Computed values

HSE06 run on Ba2ZnO3 in Immm finished: volume = 17.5 Å³/atom [experiment: Ba2ZnO3 (C2/c): volume 17.36 Å³/atom (diffraction)]
LDA run on ZrVZn in P4/nmm, at 2.5 GPa finished: volume = 15.6 Å³/atom